Q: What does r2SCAN+SOC give for ordered Sr₀.₈Ca₀.₂Te (space group I4/mmm)?
A: The formation energy is -2.00 eV per atom.

Task: estimate the HSE06 hybrid DFT result for zinc metavanadate (space group Amm2).
Answer: formation energy -2.17 eV per atom

Task: estimate the r2SCAN meta-GGA result for Cs₂SeSO₅ (space group P1).
Answer: formation energy -1.50 eV per atom

Q: What does PET-OMAD-S (machine-learned potential) give for Ba₃Zn₂ intermetallic (space group P3̄m1)?
A: The formation energy is -0.06 eV per atom.

Task: estimate the vdW-DF-cx result for gallium tin bismuth selenide (Ga₄SnBi₂Se) (space group I4̄2m).
Answer: formation energy -0.04 eV per atom

Q: What does r2SCAN meta-GGA give for ordered Mg₀.₈Zn₀.₂Te (space group I4̄m2)?
A: The formation energy is -0.95 eV per atom.

Q: What does BEEF-vdW give for TiReSSe₃ (space group P3m1)?
A: The formation energy is -0.56 eV per atom.

Q: What does HSE06 hybrid DFT give for Cu2CdGeSeSTe2 (space group Cm)?
A: The formation energy is -0.37 eV per atom.

Q: What does DFT-LDA give for ScGe2TaO6 (space group Amm2) (remark: doubtful: it includes the strain energy of another functional's geometry)?
A: The formation energy is -2.61 eV per atom.

Q: What does vdW-DF-cx give for Ca₃CdRu₂Zn₆ intermetallic (space group R3m) (remark: doubtful: it includes the strain energy of another functional's geometry)?
A: The formation energy is -0.23 eV per atom.

Task: estimate the HSE06 hybrid DFT result for CaLaNb2O6 (space group R32).
Answer: formation energy -2.81 eV per atom

Q: What does GGA-PBEsol give for Ba2MgH6 (space group Fm-3m)?
A: The formation energy is -0.49 eV per atom.

Q: What does r2SCAN+rVV10 give for GaVO4 (space group C2/m)?
A: The formation energy is -2.35 eV per atom.

When SiSe2 (Ibam) is measured, the formation enthalpy is -180 kJ/mol, or -0.61 eV/atom (298 K, thermochemical tables).
Q: What does rev-vdW-DF2 give for silicon diselenide (space group I4/mcm)?
A: The formation energy is -0.35 eV per atom.

Task: estimate the DFT-LDA result for barium iridium rhodium oxide (BaIrRhO₆) (space group P312).
Answer: formation energy -1.63 eV per atom

Q: What does GGA-PBEsol give for Cu₂NiSiO₄ (space group P2/m)?
A: The formation energy is -1.34 eV per atom.

Task: estimate the BEEF-vdW result for Pb₂SnSSe₂ (space group P3̄m1).
Answer: formation energy -0.56 eV per atom

Task: estimate the r2SCAN meta-GGA result for lead tin zinc sulfide (PbSn₂ZnS₄) (space group Cm).
Answer: formation energy -0.61 eV per atom

Q: What does PET-OMAD-S (machine-learned potential) give for Au2CuSn (space group R3m)?
A: The formation energy is -0.03 eV per atom.

Task: estimate the GGA-PBEsol result for Li2MgZn (space group Fm-3m).
Answer: formation energy -0.08 eV per atom

Q: What does HSE06 hybrid DFT give for In₂Ga₄P₃Sb₃ (space group P3m1)?
A: The formation energy is -0.29 eV per atom.

Q: What does MACE-MPA-0 (machine-learned potential) give for Ag₂SiS₃ (space group Cmc2₁)?
A: The formation energy is -0.37 eV per atom.

Task: estimate the HSE06 hybrid DFT result for Ba2MgTe2F2 (space group P-4m2).
Answer: formation energy -2.62 eV per atom

Task: estimate the GGA-PBEsol result for silver copper sulfide (space group Cmcm).
Answer: formation energy -0.11 eV per atom